First-principles data

At the r2SCAN level, Ni<sub>2</sub>FeSe<sub>4</sub> in C2/m shows a volume of 18 Å^3/atom. At the r2SCAN+rVV10 level, Hg2SnSe4 in P-42m shows a volume of 29 Å^3/atom. Measurements on Hg2SnSe4 (I-4) find a volume of 27.55 Å³/atom (diffraction).